crystal, symmetry, system, theory, remark, result, measured
yttrium orthoborate, Cmcm, -, DFT-r2SCAN, -, "single-axis rms displacement u_rms (Y, 0 K) 0.034 Å; single-axis rms displacement u_rms (B, 0 K) 0.049 Å; single-axis rms displacement u_rms (O, 0 K) 0.052 Å", -
Cr₄GeTe₈, F4̄3m, 600 K, r2SCAN+rVV10, -, 100 × F_cubic/F_harmonic at classical thermal displacements 29; % of heat-carrying phonon scattering from 4ph processes 10; coherences' conductivity κ_C as a percentage of total lattice thermal conductivity 5, -
Ag₂As₂O₇, C2/m, -, DFT-HSE06, -, electronic contribution to the dielectric constant 4.90; optical refractive index 2.21; optical birefringence 0.764; optical reflectivity at photon energies below E_g 0.143; electronic contribution to the polarizability 20.7 Å³ per formula unit, -
Nd2WO6, P212121, -, DFT-r2SCAN, -, wavenumber ν̃ of the most intense IR line 350 cm⁻¹; intensity of the strongest infrared line 1172 km/mol; infrared intensity sum 10049 km/mol; maximum polar LO phonon wavenumber 834 cm⁻¹, -
InBiS₃, Pnma, -, r2SCAN+rVV10, -, percent a-axis strain at 1% volumetric strain 0.43; relative change in lattice constant b (%) for a volume expansion of 1% 0.23; relative change in cell parameter c (%) for a relative volume change of 1% 0.34, -
CrBeNd₃S₇, P6₃, -, DFT-r2SCAN, -, isochoric specific heat capacity (298 K) 0.371 J g⁻¹ K⁻¹, -
HfGeS₄, Cmc2₁, 600 K, r2SCAN+rVV10, -, κ_lat 4.8 W/(m K); lattice thermal conductivity κ_l in the absence of isotopic disorder 4.9 W/(m K); lattice thermal conductivity including grain-boundary scattering (100 nm grains) 3.4 W/(m K); phonon thermal diffusivity D_ph 2.6 mm²/s; C_V/V 1.86 MJ/(m³ K); mode-heat-capacity-weighted average anharmonic linewidth as a percentage of frequency 2.1, -
Pt₂CoO₆, P3̄1m, -, r2SCAN+U, -, average on-site force constant of Co 142 N/m; average on-site force constant of Pt 670 N/m; average on-site force constant of O 236 N/m, -
rhombohedral perovskite cesium tribromogermanate, -, -, r2SCAN with spin–orbit coupling, -, relaxation-time-normalized electrical conductivity of the undoped crystal at 600 K 2.3e-05 ×10¹⁸ per Ω m s; relaxation-time-normalized electrical conductivity of the undoped crystal at 900 K 0.0022 ×10¹⁸ per Ω m s, -
CaGeF₆, R3̄, -, DFT-r2SCAN, -, rms vibrational amplitude of calcium in the c direction at 298 K 0.106 Å; root-mean-square displacement of calcium perpendicular to the c axis at 298 K 0.115 Å; rms vibrational amplitude of germanium in the c direction at 298 K 0.092 Å; root-mean-square displacement of germanium perpendicular to the c axis at 298 K 0.103 Å; rms vibrational amplitude of fluorine in the c direction at 298 K 0.148 Å; root-mean-square displacement of fluorine perpendicular to the c axis at 298 K 0.147 Å, -
cotunnite-type calcium difluoride, -, -, DFT-r2SCAN, -, mean linear CTE at 300 K 19.8 ppm/°C; direction-averaged linear thermal expansivity at 300 K from a full quasi-harmonic calculation 22.0 ppm/°C; average Gruneisen parameter at 300 K 1.62; rate of pressure rise with temperature at constant volume at 300 K 4.7 MPa/K; volumetric expansion from zero-point vibrations relative to the static lattice 1.10 % of volume; V(300 K) 12.54 Å³ per atom, "CaF2 (Fm-3m): linear thermal expansion coefficient = 19.6 10⁻⁶/K (295 K), Grüneisen parameter = 1.9 (298 K, from thermal expansion, thermal and elastic data), volume = 13.58 Å³/atom (diffraction)"
Ca3InN3, Cmcm, -, DFT-r2SCAN, without LO-TO splitting, top zone-centre optical mode 590 cm⁻¹, -